First-principles data

- Ga2InP3 [I-4m2]: r2SCAN (remark: doubtful: it includes the strain energy of another functional's geometry) heat of formation -0.44 eV per atom
- GaScYN3 [I4mm]: PBEsol heat of formation -1.25 eV per atom
- Hf2V2GeSi [P4mm]: r2SCAN heat of formation -0.74 eV per atom
- AlSb [F-43m]: rSCAN heat of formation -0.27 eV per atom [measured: formation enthalpy -50.4 kJ/mol]
- MnCe2N2Cl2 [I4/mmm]: PBEsol heat of formation -1.56 eV per atom
- CoPtSrAs2 [P2_1/c]: PBE heat of formation -0.63 eV per atom
- In3PAs2 [P3m1]: PET-OMAD-S (machine-learned potential) heat of formation -0.19 eV per atom
- FePb2Tl2O6 [I4/mmm]: vdW-DF-cx (remark: doubtful: it includes the strain energy of another functional's geometry) heat of formation -1.13 eV per atom
- Ru6PtNiSi4 [Pm]: PBE heat of formation -0.42 eV per atom
- NiPt2CoGe4 [Pm]: LAK (remark: doubtful: it includes the strain energy of another functional's geometry) heat of formation -0.24 eV per atom
- Ag2GeO2 [C2/c]: MACE-MPA-0 (machine-learned potential) heat of formation -0.65 eV per atom
- MoAl [Cmmm]: PBE heat of formation -0.12 eV per atom
- ordered LaTa0.5Nb0.5O4 [C2]: LAK (remark: doubtful: it includes the strain energy of another functional's geometry) heat of formation -3.55 eV per atom
- SnGeSiO6 [P2]: rSCAN (remark: doubtful: it includes the strain energy of another functional's geometry) heat of formation -2.00 eV per atom
- Ge3C [P6_3mc]: PET-OMat-S (machine-learned potential) heat of formation 0.56 eV per atom
- Ga2AgLi [Fm-3m]: PBEsol heat of formation -0.19 eV per atom
- AlCdCoRu [P4mm]: PBE heat of formation -0.06 eV per atom
- ordered Ta0.5Nb0.5P [Imm2]: MACE-MPA-0+D3(BJ) (machine-learned potential) heat of formation -1.03 eV per atom
- AuBiS2 [P3m1]: PBE heat of formation 0.05 eV per atom
- CuTi [P6_3/mmc]: r2SCAN (remark: doubtful: it includes the strain energy of another functional's geometry) heat of formation 0.15 eV per atom [measured: CuTi (P4/nmm): formation enthalpy -22.2 kJ/mol (powder, calorimetry)]
- ordered Ba0.5Sr0.5TiO3 [Pmm2]: SevenNet-0 (machine-learned potential) heat of formation -3.16 eV per atom
- Nb2TaC3 [Immm]: PBEsol heat of formation -0.66 eV per atom
- Sn3CdO4 [P4mm]: rev-vdW-DF2 heat of formation -1.26 eV per atom
- WTiN2 [P4/mmm]: SevenNet-l3i5 (machine-learned potential) heat of formation -0.83 eV per atom
- TaCsS3 [P6_3mc]: PBEsol heat of formation -1.17 eV per atom
- GeSi5 [Amm2]: r2SCAN heat of formation 0.02 eV per atom
- PbSi5Ge6 [P-4m2]: PBE (remark: doubtful: it includes the strain energy of another functional's geometry) heat of formation 0.13 eV per atom
- HfSSe [P-3m1], P-3m1 order with 12% unlike pairs: PET-MAD-S 1.6+D3(BJ) (machine-learned potential) heat of formation -1.72 eV per atom
- VNb2CN2 [I4mm]: MS2 (remark: doubtful: it includes the strain energy of another functional's geometry) heat of formation -0.92 eV per atom
- CuNi [P4/nmm]: PBE (remark: doubtful: it includes the strain energy of another functional's geometry) heat of formation 0.04 eV per atom
- Sb2Mn2O7 [Fd-3m]: r2SCAN+rVV10 (remark: not the ground state; doubtful: it includes the strain energy of another functional's geometry) heat of formation -1.63 eV per atom
- ordered Sn0.75Ge0.25O2 [C2/m]: PBEsol heat of formation -1.69 eV per atom